Calculated properties

r²SCAN+rVV10 run on Sr2Pt2In [C2/c] finished: cell volume per atom = 25 Å³/atom [lab value: volume 24.86 Å³/atom (diffraction)]
r²SCAN+rVV10 run on Al2Fe3Ge(11-20) [P-3m1, No. 164], no spin finished: γ_surf = 2.6 J m⁻²
r²SCAN, by a search for non-collinear orders run on Mn3GaN [Pm-3m] finished: total magnetic moment allowing for noncollinear order = 0.00 μB per formula unit
r2SCAN run on Be17Nb2 [R-3m, No. 166] finished: bulk elastic modulus = 144 GPa [lab value: bulk modulus 141 GPa (hR19)]